[SCAN] AlB2-type HfB2 (P6/mmm): average volume per atom = 9.7 Å³/atom; vs lab value: volume = 9.90 Å³/atom (diffraction)
[SCAN] RhAg₃ (No. 221): average volume per atom = 16.1 Å³/atom